crystal  space group  case  functional  remark  calculated direct gap E<sub>g</sub>,dir [eV]  measured
orthorhombic CdCaPCl  Pmm2  -  HSE06 hybrid DFT  -  0.814  -
monoclinic AlGa<sub>3</sub>InY<sub>3</sub>N<sub>8</sub>  Pm  -  HSE06@PBE  -  2.603  -
rhombohedral dialuminum trisulfide (Al<sub>2</sub>S<sub>3</sub>)  R3  -  DFT (PBEsol)  -  2.012  Al2S3 (P61): band gap = 4.1 eV
2H-CuGaO2  P63/mmc  -1% biaxial strain in the (0001) plane  HSE06+D3(BJ)  -  3.581  unstrained CuGaO2 (Pna21): band gap = 1.47 eV (powder, diffuse reflectance absorption edge)
orthorhombic Sr<sub>2</sub>Li<sub>2</sub>CTe  Pmn2<sub>1</sub>  -  DFT (PBE)  -  0.708  -
monoclinic SiGe  Pm  under biaxial strain of +2% in the (001) plane, other dimensions fixed  GFN1-xTB (tight binding)  doubtful: the gap is so narrow that the bands may be crossed or inverted  0.119  -
Ta2O5  Cm  -  DFT (PBE)  -  3.116  Ta2O5 (Amm2): band gap = 4.0 eV (powder, diffuse reflectance)
hexagonal AlBN<sub>2</sub>  P-6m2  -  HSE06@PBE  -  3.818  -
Rb2N2O3Se2S  Pm  +0.8% biaxial strain in the (001) plane  HSE06@PBE  -  2.139  -
trigonal Mo<sub>2</sub>SeTe<sub>3</sub>  P3m1  uniaxial [0001] strain of -1.6%  PBE0  doubtful: the step to a band edge, which was taken from another method's bands, may not hold here  1.914  -
SnMgO2  P4mm  at 4 GPa  DFT (PBE)  -  1.631  -
4H-carborundum  -  (10-10) in-plane biaxial strain of -0.5%  DFT (PBE)  -  3.331  unstrained SiC (cubic, F-43m): smallest direct gap = 6.0 eV (300 K)
cubic SnZrSr<sub>2</sub>O<sub>6</sub>  Fm-3m  -  HSE06+D3(BJ)  -  5.902  -
Li8S3O  Pm-3m  +2.25% biaxial strain in the (001) plane, other dimensions held  PBE0@PBE  -  4.636  -
Zn5S3Te2  R3m  -  DFT (PBEsol)  -  0.153  -
triclinic Al<sub>2</sub>InSb<sub>3</sub>  P1  uniaxial [001] strain of +3%  DFT (PBE)  doubtful: it relaxed to a cell whose proportions differ from the given one's by over 8%  0.316  -
cubic BiRbCs<sub>2</sub>H<sub>6</sub>  Fm-3m  -  WC  -  2.035  -
NaCl-type caesium bromide  -  -  DFT-LDA  -  4.059  CsBr (CsCl type, Pm-3m): band gap = 7.3 eV (mostly low-temperature values)
orthorhombic strontium selenogallate (SrGa<sub>2</sub>Se<sub>4</sub>)  Cccm  -  DFT (PBEsol)  -  1.821  -
Sn2GeSiO8  Pmmm  -  HSE06@PBE  -  2.712  -
HgZnS2  P3m1  -1% biaxial strain in the (10-10) plane  DFT (PBE)  -  0.564  -
wurtzite cadmium(II) telluride  P6<sub>3</sub>mc  -  HSE06@PBE  -  1.483  CdTe (P63mc): band gap = 1.47 eV (film, UV-Vis absorption)
TlGaSeTe  C2  +2.25% shear strain between [100] and [010]  PBE0@PBE  -  1.613  -
cubic SnSi<sub>3</sub>C<sub>4</sub>  P-43m  (111) in-plane biaxial strain of -0.5%  GW (G₀W₀@PBE)  -  2.459  -
tetragonal Al<sub>2</sub>LuLaO<sub>6</sub>  I-42m  pressurized to 6 GPa  PBE+D3  -  3.896  -
monoclinic InSc<sub>7</sub>N<sub>8</sub>  C2/m  +2.25% [010] uniaxial strain, lateral dimensions fixed  DFT (PBE)  -  0.460  -
orthorhombic bismuth antimonate (BiSbO<sub>4</sub>)  Cmmm  -  WC  -  1.760  -
cubic rubidium auride (RbAu)  Pm-3m  (001) in-plane biaxial strain of -4.5%  r2SCAN meta-GGA  doubtful: the gap is so narrow that the bands may be crossed or inverted  1.530  -
PbPtF6  R-3m  -  PBE0@PBE  -  5.007  -
Ba5In4S7Te4  Imm2  +2% biaxial strain in the (001) plane  AM05  -  1.017  unstrained Ba5In4S7Te4 (Imm2): band gap = 2.13 eV (optical absorption edge)
hexagonal germanium(II) selenide (GeSe)  P6<sub>3</sub>mc  -  HSE06 hybrid DFT  -  1.389  GeSe (orthorhombic layered, Pnma): smallest direct gap = 1.21 eV (300 K, photoreflectance)
trigonal AlGaN<sub>2</sub>  P3m1  (0001) in-plane biaxial strain of +1%  HSE06 hybrid DFT  -  4.051  -